Benchmark for Cs4Co3F10 (Cmce)

Volume
- measured: 18.42 Å³/atom (293 K, diffraction)
- calculated, HSE06: 18.91 Å³/atom